Crystal; Symmetry; System; measured; Functional; Mean atomic volume [A^3/atom]
MnP-type tungsten phosphide; Pnma; -; volume 14.39 Å³/atom (diffraction); PET-MAD-S 1.6 (machine-learned potential); 14.5
antiperovskite Sc3InN; Pm-3m; -; volume 17.60 Å³/atom (diffraction); LDA; 16.7
FeTaS4; P-6m2; -3% biaxial strain in the (0001) plane; -; PBE+D3(BJ); 16.5
ZnS; P63/mmc; -; ZnS (10-layer polytype, P63mc): volume 19.76 Å³/atom (diffraction); PET-OMat-S (machine-learned potential); 16.9
monoclinic Ga6SbPS4; C2/m; -; -; PBEsol; 18.6
tetragonal TbFeB2C2; I4/mmm; -; -; PBE; 9.6
trigonal ordered MoS0.5Se0.5Te; P3m1; -1.5% (0001) biaxial strain; -; PBE+D3(BJ); 20.5
HfTa3Al2C2; P3m1; -; -; PBE; 14.9
ZrTaC2; R-3m; -; -; revPBE; 12.1
trigonal GaAlInP3; P3m1; P3m1 atomic arrangement with 50% mixed pairs; -; GFN1-xTB (tight binding); 23.1
trigonal SnSi2C3; P3m1; -1% (0001) biaxial strain; -; RPBE+D3; 12.5
orthorhombic ordered Ba0.5Sr0.5RuO3; Imm2; +1% (001) biaxial strain; -; SevenNet-0 (machine-learned potential); 13.2
monoclinic Ga7P4Sb3; Cm; Cm atomic arrangement with 48% mixed pairs; -; PET-OMAD-S+D3(BJ) (machine-learned potential); 22.6
TaW; R-3m; -; -; EAM (force field); 17.5
HfNb3Se8; P-4m2; at 1 GPa; -; LDA; 20.8
monoclinic Pb5SnS3Se3; Cm; -; -; PBE; 28.3
Bi; Im-3m; -; Bi (R-3m): volume 35.38 Å³/atom (diffraction); SCAN; 30.3
orthorhombic TiV2NbSe8; Cmm2; -; -; PBEsol; 21.2
RbW2O6; Fm-3m; -1.5% biaxial strain in the (001) plane; -; PBEsol; 12.7
orthorhombic IrNiGe2; Pmn21; +1% (001) biaxial strain; -; PBE; 15.2
β-gallium selenide; P63/mmc; -1.5% (0001) biaxial strain; unstrained GaSe (P63/mmc): volume 24.24 Å³/atom (diffraction); PBE+D3(BJ); 24.1
orthorhombic ordered Si0.5Ge0.5; Pmm2; +0.8% (001) biaxial strain; -; PBE; 22.1
SnSSe; Cm; +1% biaxial strain in the (001) plane; -; PET-OMat-S+D3(BJ) (machine-learned potential); 24.6
InGaAlN3; P3m1; -; -; LDA; 12.2